First-principles data

1. tetragonal ordered ZnS0.2Te0.8 (space group I-4, no. 82): PET-MAD-S 1.6 (machine-learned potential) volume 26 Å³/atom
2. trigonal Zr3SSe5 (space group P3m1, no. 156), pressurized to 2 GPa: r2SCAN+D3(BJ) volume 24 Å³/atom
3. tetragonal Sr2SeF2 (space group I4/mmm, no. 139): DFT (r2SCAN) mean electron mass 0.62 m_e
4. orthorhombic CaYSn2 (space group Amm2, no. 38): DFT (PBEsol) (remark: without LO-TO splitting) top optical phonon 198 cm-1
5. trigonal GaSiIO6 (space group P312, no. 149): evGW0@r2SCAN calculated smallest direct gap 2.765 eV
6. Pd4AuSn (space group C2/m): SOGGA calculated band gap 0.0 eV
7. tetragonal LaNbO4 (space group I41/a, no. 88), (001) in-plane biaxial strain of +0.8%: r2SCAN+SOC calculated smallest direct gap 4.714 eV; vs observed: unstrained LaNbO4 (monoclinic fergusonite, C2/c): band gap = 4.35 eV (powder, UV-vis diffuse reflectance)
8. orthorhombic Sr2CuSi (space group Amm2, no. 38): DFT (r2SCAN) energy of formation -0.3 eV/atom